At the DFT (PBEsol) level, RuPtNi6 (Pmm2) shows a cell volume per atom of 11.4 Å³/atom.
According to PET-OMat-S (machine-learned potential), Zr3Si3N8 (Pm, No. 6) has a cell volume per atom of 13.6 Å³/atom.
According to PET-MAD-S 1.6 (machine-learned potential), AlInPAs (P3m1, No. 156) (+3% uniaxial strain along [11-20]) has a cell volume per atom of 24.6 Å³/atom.
According to PBEsol+U, Ir4ZnMgO8 (F-43m, No. 216) has a cell volume per atom of 11.4 Å³/atom.
According to DFT-LDA, Ge2Y2O5 (P-3m1, No. 164) has a cell volume per atom of 14.1 Å³/atom.
At the DFT (PBE) level, BiKTe2 (R-3m, No. 166) shows a cell volume per atom of 38.0 Å³/atom.
According to PBE+D3, 8H-ZnS (P63mc) has a cell volume per atom of 19.6 Å³/atom. Experimentally, it has a volume of 19.71 Å³/atom (8-layer polytype, diffraction).
At the r2SCAN meta-GGA level, VMnNaF6 (P4_2nm, No. 102) (-0.5% biaxial strain in the (001) plane) shows a cell volume per atom of 12.6 Å³/atom.
At the DFT-LDA level, Al2Ga2N3As (Cm, No. 8) (+1% biaxial strain in the (010) plane) shows a cell volume per atom of 13.2 Å³/atom.
According to PET-MAD-S 1.6 (machine-learned potential), hafnium disulfide (P2_1/c, No. 14) has a cell volume per atom of 20.3 Å³/atom.
At the SevenNet-l3i5 (machine-learned potential) level, Ge3Sb2S3Te3 (Cm) (+1.5% biaxial strain in the (100) plane) shows a cell volume per atom of 29.2 Å³/atom.
At the DFT (PBEsol) level, Bi4NO4I (C2/m, No. 12) shows a cell volume per atom of 18.5 Å³/atom.